Simulation summary

La3CoTiO8 in Cmcm, no. 63 was studied in DFT-r2SCAN, where its maximum site-projected spin moment equals 2.930 μB.
Within PBEsol+D3, GeSiO4 in Cmmm, no. 65 is found to have a calculated band-gap energy of 2.49 eV.
Within DFT-PBE, Co4HfZrSi4 in C2/m (+0.75% uniaxial strain along [001]) is found to have an a-axis lattice constant of 10.36 Å, a unit cell dimension b of 3.732 Å, a c lattice constant of 7.537 Å, a ρ of 7.562 g/cm3, an average nearest-neighbor distance of 2.375 Å and a minimum first-shell coordination distance d_min of Si of 2.241 Å.
rock-salt TaC in Fm-3m, no. 225 (-0.75% [111] uniaxial strain) was studied in PET-OMAD-S (machine-learned potential), where its E_strain equals 0.618 meV atom⁻¹ and its σ_uniaxial (tensile > 0) equals -2.270 GPa.
ZrTiO4 in Cmmm (-2.4% biaxial strain in the (100) plane) was studied in DFT-PBE, where its maximum first-shell O–neighbour separation r_max equals 2.077 Å and its (100) out-of-plane strain equals 1.118 %.
Zn3Ga2O6 in R3m was studied in MACE-MPA-0 (machine-learned potential), where its lowest q = 0 optical phonon frequency ν_opt (minus sign if imaginary) equals 56.48 1/cm.
Within DFT (LDA), a freestanding sheet of MoSeTe (biaxial strain ε∥ = -0.75%) (remark: doubtful: the gap is so narrow that the bands may be crossed or inverted) is found to have a calculated Eg (direct) of 0.306 eV.
Within GW (G0W0 from PBE), cubic ZnS is found to have a calculated Eg (direct) of 3.159 eV. In the lab, it shows a band gap of 3.6 eV (sphalerite, at Γ).
A freestanding sheet of Ga3As2N was studied in DFT-PBEsol (remark: doubtful: the gap is so narrow that the bands may be inverted), where its me* equals 0.09 m₀.
Within vdW-DF-cx, InGa3Se3S in P3m1, no. 156 ((0001) in-plane biaxial strain of +1%) is found to have a hole eff. mass (directional harmonic avg.) of 0.142 m₀, an E_strain of 1.506 meV atom⁻¹ and an average in-plane normal stress (+ tensile, − compressive) of 0.916 GPa.
Within rev-vdW-DF2, PtBrCl in Cc, no. 9 ((010) in-plane biaxial strain of +1%) is found to have a V/N of 25.5 Å³ per atom.
Within DFT (LDA), TaNbC2 in P-6m2 is found to have an average DOS within approximately ±0.2 eV of the Fermi level of 0.788 states/eV per atom and an average Fermi velocity of 3.672 10⁵ m/s.
Within MACE-MPA-0 (machine-learned potential), Ti8Si5Ge3 in Pm, no. 6 is found to have a Hill shear modulus of 62.93 GPa, an isotropic Young's modulus in the Voigt–Reuss–Hill (VRH) scheme of 163.8 GPa, a νH of 0.301, a polycrystalline longitudinal elastic wave velocity vl of 6.644 km/s, a polycrystalline shear wave velocity of 3.542 km/s and a ΘD (elastic) of 474.2 K.
Sn2Si2CGe3 in R3m, no. 160 (at p = 3 GPa) was studied in PET-OMat-S (machine-learned potential), where its V/N equals 21.6 Å³ per atom.
Y5Ga2N7 in R3m, no. 160 was studied in PET-OMat-S (machine-learned potential), where its Hill shear modulus equals 34.75 GPa, its isotropic Young's modulus in the Voigt–Reuss–Hill (VRH) scheme equals 94.50 GPa, its elastic constant C11 equals 168.8 GPa, its elastic constant C12 equals 87.71 GPa, its elastic constant C13 equals 71.37 GPa and its elastic constant C33 equals 215.4 GPa.
YNi4Al in P-6m2, no. 187 was studied in DFT (LDA) (remark: doubtful: it includes the strain energy of another functional's geometry), where its enthalpy of formation equals -0.45 eV per atom.
Cr2CoGa in Fm-3m, no. 225 was studied in DFT-PBE, where its V/N equals 12.8 Å³ per atom.
Within PBE+SOC, a freestanding sheet of InGaS2 (in the InGaSe2 lattice) (remark: doubtful) is found to have a hole eff. mass (directional harmonic avg.) of 2.642 m₀.
Within DFT-PBE, YAlO3 in R32, no. 155 is found to have an elastic constant C33 of 225.1 GPa, an elastic constant C44 of 68.77 GPa, a νH of 0.312, a polycrystalline longitudinal elastic wave velocity vl of 7.587 km/s, a polycrystalline shear wave velocity of 3.964 km/s and a ΘD (elastic) of 582.5 K. As measured, YAlO3 (perovskite structure, Pnma) has a longitudinal speed of sound of 8.12 km/s (polycrystal) and a transverse speed of sound of 4.57 km/s (polycrystal).
AlGaSb2 in P3m1, no. 156 was studied in DFT-PBEsol, where its a-axis lattice constant equals 4.329 Å, its c lattice constant equals 7.131 Å, its ρ equals 4.881 g/cm3 and its average nearest-neighbor distance equals 2.655 Å.
ZrO2 in P42/nmc (-0.75% uniaxial strain along [110]) was studied in rigid-ion Morse (force field) (remark: doubtful), where its V/N equals 10.9 Å³ per atom. As measured, unstrained ZrO2 (P42/nmc) has a volume of 11.13 Å³/atom (diffraction).
Within DFT-PBEsol, TaNbAsP in Imm2, no. 44 ((001) in-plane biaxial strain of +0.8%) (remark: doubtful) is found to have an average Fermi velocity of 3.227 10⁵ m/s.
Within DFT (LDA), SnSiO4 in C2/m, no. 12 ((100) in-plane biaxial strain of -2%) is found to have a calculated Eg (direct) of 2.518 eV.
Within HSE03, high quartz (SiO2) is found to have a calculated Eg (direct) of 7.423 eV. In the lab, SiO2 (P42/mnm) shows an optical gap of 8.75 eV (single crystal, 290 K, optical absorption threshold).